DFT results

PBE0 run on crocoite (lead(II) chromate) finished: average volume per atom = 15.1 Å^3/atom; vs experiment: volume 14.62 Å³/atom (diffraction)
SCAN run on Bi3O4Cl (C2/c) finished: average volume per atom = 18.8 Å^3/atom; vs experiment: volume 18.66 Å³/atom (293 K, diffraction)
vdW-DF-cx run on ferruccite (NaBF4) (Cmcm) finished: average volume per atom = 12.5 Å^3/atom; vs experiment: volume 12.11 Å³/atom (diffraction)
PBE run on tetragonal perovskite barium metatitanate finished: average volume per atom = 13.3 Å^3/atom; vs experiment: volume 12.85 Å³/atom (diffraction)
PET-OMATPES (a learned potential that was trained on r2SCAN), at its own relaxed structure and not DFT's run on potassium metasilicate (P21/c) finished: average volume per atom = 16.7 Å^3/atom; vs experiment: volume 16.80 Å³/atom (diffraction)
optB88-vdW run on cadmium dichloride (R-3m) finished: average volume per atom = 25.1 Å^3/atom; vs experiment: volume 24.94 Å³/atom (diffraction)
optB86b-vdW run on Pb7Bi4Se13 (C2/m) finished: average volume per atom = 29.4 Å^3/atom; vs experiment: volume 28.80 Å³/atom (300 K, diffraction)
revTPSS run on CeB6 (Pm-3m) finished: average volume per atom = 9.8 Å^3/atom; vs experiment: volume 10.16 Å³/atom (338 K, diffraction)